First-principles data

Formula  Space group  Case  Method  Result  measured
BaCaOS  P6_3mc  -  r2SCAN  lowest optical phonon at the zone centre (negative if imaginary) 50.06 cm⁻¹; mean electronic relative permittivity 3.671; long-wavelength refractive index (mean over directions) 1.916; birefringence (extraordinary less ordinary index) -0.009  -
CdHgSeTe  R3m  (0001)-plane biaxial strain: +1%  HSE12  calculated band gap 0.46 eV  -
Ag2Al2Se3Te  C2  -  r2SCAN  hole mass (harmonic mean over directions) 0.424 m_e  -
RaCu2Cl6  Immm  -  PET-MAD-S 1.6 (machine-learned potential)  lowest optical phonon at the zone centre (negative if imaginary) -28.09 cm⁻¹  -
CsRbBr2  P-6m2  -  PBEsol  mean electronic relative permittivity 2.648; long-wavelength refractive index (mean over directions) 1.627; birefringence (extraordinary less ordinary index) 0.040  -
RbLi2SeCl  I4mm  on the lattice of CsLi2SeCl  HSE06  calculated band gap 3.71 eV  -
PdInBi  P63mc  -  HSE06  calculated band gap 0.00 eV  -
metacinnabar (mercury sulfide)  -  uniaxial strain ∥ [001]: +0.5%  HSEsol  calculated smallest direct gap 0.329 eV; energy relative to the unstrained cell 0.099 meV/atom; uniaxial stress, positive in tension 0.252 GPa  HgS (F-43m): optical gap 0.54 eV (film, absorption edge from transmission and reflection)